Computed values

GGA-PBE run on Zn₅Sm (P6/mmm) finished: shear modulus of elasticity = 42.3 GPa, Young's modulus of elasticity = 107 GPa
GGA-PBEsol run on Nb₃AlO₆ (P6₃/mcm) finished: volume = 10.8 Å³ per atom
PBEsol+DMFT at 600 K, paramagnetic run on CrSiO₃ (Pmma), double counting: following, kelvin: 600 finished: paramagnetic DFT+DMFT gap = 3.7 eV, largest persistent on-site moment along one axis in the paramagnetic DMFT solution = 3.9 μB, highest DMFT-calculated instantaneous local moment along the quantization axis = 3.95 μB
r²SCAN run on NiLiN (P4/mmm) finished: volume = 10.7 Å³ per atom
r²SCAN run on OsKCl₆ (I-4) finished: formation energy from the elements = -1.08 eV per atom
r²SCAN run on BiHf2TaO8 (P2) finished: volume = 12.9 Å³ per atom
r2SCAN+rVV10 run on V₂MgO₃ (C2/m) finished: volume = 9.6 Å³ per atom
HSE run on Th2(CN2)N2 (P-1) finished: theoretical bandgap = 3.16 eV
DD-r2SCANH with spin-orbit coupling run on BaS₂O₇ (P-1) finished: Eg^dir − Eg (DD-r2SCANH) = 0.14 eV
HSE run on YNaF₄ (I4₁/amd) finished: theoretical lowest direct bandgap = 9.31 eV
r2SCAN+U+rVV10 run on TiCsBr₃ (P6₃/mmc) (remark: the magnetic order is undecided) finished: net spin moment = 0.00 Bohr magnetons per atom
GGA-PBE run on GaCsO₂ (I-42d) finished: formation energy from the elements = -1.74 eV per atom
HSE run on Lu₂CaS₄ (Pnma) finished: volume = 23.6 Å³ per atom; vs experiment: volume 22.62 Å³/atom (diffraction)
r²SCAN run on Ni₃MnN (P4/mmm) finished: volume = 10.6 Å³ per atom
GGA-PBE run on Ta6RhSn (Pm-3) finished: volume = 18.1 Å³ per atom
r²SCAN run on Al₂Mg₅La₉ (P4/mmm) finished: theoretical bandgap = 0.00 eV
r2SCAN+D4 run on alpha-BiB3O6 (C2) finished: formation energy from the elements = -2.32 eV per atom
r2SCAN+U run on Ti₂Tl₂O₅ (C2/c) finished: density = 7.00 g/cm³, ΔE vs. competing phases = 100 meV per atom
r2SCAN+U run on FeCuPb₂Sr₂O₆ (Pnc2) finished: density = 7.17 g/cm³, ΔE vs. competing phases = 5 meV per atom
r²SCAN run on Ni₂VNbB₂ (Pmn2₁) finished: net spin moment = 0.00 Bohr magnetons per atom
r2SCAN+U run on ThYb₃CeO₅ (R3m) finished: formation energy from the elements = -3.10 eV per atom
r2SCAN+U+rVV10 run on RbCoI4 (P-1) finished: volume = 41.7 Å³ per atom
r²SCAN run on Fe₄Cu₂Tl₄O₉ (Cm) finished: largest atom-resolved magnetic moment = 3.51 μB, magnetisation μ0M = 0.00 T, energetic preference for ferromagnetism over the lowest-lying alternative ordering = -384 meV per magnetic atom
r²SCAN run on In6RuO12 (R-3) finished: density = 7.02 g/cm³, ΔE vs. competing phases = 39 meV per atom, E_coh per atom = 4.50 eV per atom